Computed values

Crystal  Space group  System  Method  Remark  Result  observed
Sr$_3$ZrRuO$_7$  I4mm, no. 107  -  SevenNet-l3i5 (machine-learned potential)  -  atomic volume 14.6 Å³ per atom  -
ZnCdSeTe  P3m1, no. 156  -  PBE0@PBE  -  calculated VBM–CBM gap 1.64 eV  -
wurtzite ZnO  -  -  GW (G0W0@PBE)  -  calculated lowest direct band-gap energy E$_{dir}$ 2.038 eV  band gap 3.37 eV (powder, 10 K, photoluminescence)
PaOBr3  C2/m  -  rVV10  doubtful  hole conductivity effective mass (directional harmonic mean) 2.093 m_0  -
W$_3$MoSe$_8$  Pmm2, no. 25  +3% biaxial strain parallel to (010)  PBE+D3(BJ)  -  hole conductivity effective mass (directional harmonic mean) 0.739 m_0; strain energy 23.71 meV/atom; direction-averaged in-plane stress σ$_{ip}$ (positive for tension) 6.169 GPa  -
CrNbO$_4$  Cmmm, no. 65  +2.25% [010] uniaxial strain, lateral dimensions fixed  PBE  -  net magnetic moment μ 0.50 μ_B/atom  -
SrRuO$_3$  I4/mcm, no. 140  -1.2% biaxial strain parallel to (001)  PBE  -  density of states within about 0.2 eV of the Fermi energy 0.429 states/eV per atom; spin polarisation in the vicinity of the Fermi level -32.64 %; maximum spin magnetic moment on a single atom 1.323 μ_B; strain energy 3.218 meV/atom; direction-averaged in-plane stress σ$_{ip}$ (positive for tension) -3.487 GPa  unstrained SrRuO3 (perovskite, Pnma): ordered moment 1.4 μB (for Ru, neutron diffraction)
alpha-NiS  -  +2.4% biaxial strain parallel to (11$\bar{2}$0)  LDA  -  density of states within about 0.2 eV of the Fermi energy 0.580 states/eV per atom; strain energy 7.633 meV/atom; direction-averaged in-plane stress σ$_{ip}$ (positive for tension) 4.102 GPa  -
YSc$_3$InN$_5$  Cm, no. 8  -  LDA  -  cell parameter a 10.60 Å; unit-cell edge length b 3.229 Å; cell length c 7.900 Å; ρ 5.736 g/cm³; ⟨d$_{NN}$⟩ 2.210 Å; angle β between the conventional lattice vectors a and c 119.0 °  -
Al$_8$C$_5$  R$\bar{3}$m, no. 166  -  SevenNet-l3i5 (machine-learned potential)  -  incompressibility 125 GPa  -
HfTiSn$_3$S$_5$Se$_5$  P3m1, no. 156  (0001) in-plane biaxial strain of -2.25%, no out-of-plane cell relaxation  PBE+D3(BJ)  -  ⟨d$_{NN}$⟩ 2.579 Å; minimum first-shell coordination distance d$_{min}$ of Se 2.657 Å; first-shell Se bond distance (max.) 2.671 Å  -
MoSeTe  P3m1, no. 156  -  rev-vdW-DF2  -  calculated VBM–CBM gap 0.15 eV  -
Li$_2$TaNbO$_6$  Amm2, no. 38  -  HSE06@PBE  -  calculated VBM–CBM gap 5.44 eV  -
Al$_5$GaN$_6$  P4/mmm, no. 123  -  PET-OMAD-S (machine-learned potential)  without LO-TO splitting  highest Γ-point phonon frequency 815 cm⁻¹  -
GaN  P63/mmc  -  LDA (VWN)  -  electron effective mass 0.20 m_0  GaN (wurtzite, P63mc): electron mass 0.2 m_e
K$_8$VO$_6$  Cmc2$_1$, no. 36  -  PBE+U  -  atomic volume 21.5 Å³ per atom  -
GeSiC$_2$  P$\bar{6}$m2, no. 187  ε_[0001] = +0.5%, uniaxial  PBEsol+D3(BJ)-ATM  -  lowest optical phonon frequency at Γ (imaginary shown as negative) 51.70 cm⁻¹; mean electronic dielectric constant ε$_∞$ 9.822; directionally averaged long-wavelength refractive index 3.134  -
perovskite BaZrS3  Pnma  +3% biaxial strain in the (100) plane  PBEsol  doubtful  mean electronic dielectric constant ε$_∞$ 8.157; directionally averaged long-wavelength refractive index 2.856  -
ZrTiGe$_2$  Pmn2$_1$, no. 31  -  PBE  -  ΔH$_f$ -0.69 eV per atom  -
Sr$_4$Te$_3$Se  Pm$\bar{3}$m, no. 221  -  PBEsol  -  ρ 4.863 g/cm³; ⟨d$_{NN}$⟩ 3.261 Å; cell parameter a 6.522 Å; mean Sr-site bond distance (CN = 6) 3.261 Å  -
HfNbV$_2$S$_8$  P2/m, no. 10  -  r²SCAN  doubtful: the cells may be in different spin or electronic states, so their differences needn't come from the stated change  density of states within about 0.4 eV of the Fermi energy 0.594 states/eV per atom  -
TiAl  P-6m2  at 12 GPa  SevenNet-0 (machine-learned potential)  without LO-TO splitting  highest Γ-point phonon frequency 292 cm⁻¹  -
CoRh  P2$_1$/m, no. 11  with the lattice vectors of CoFe  revPBE  doubtful  mean magnitude of the group velocity on the Fermi surface 2.130 10⁵ m/s  -
NaMgAs  P4/nmm, no. 129  -2.4% biaxial strain parallel to (001)  SevenNet-0+D3(BJ) (machine-learned potential)  -  strain energy 5.027 meV/atom; direction-averaged in-plane stress σ$_{ip}$ (positive for tension) -1.643 GPa  -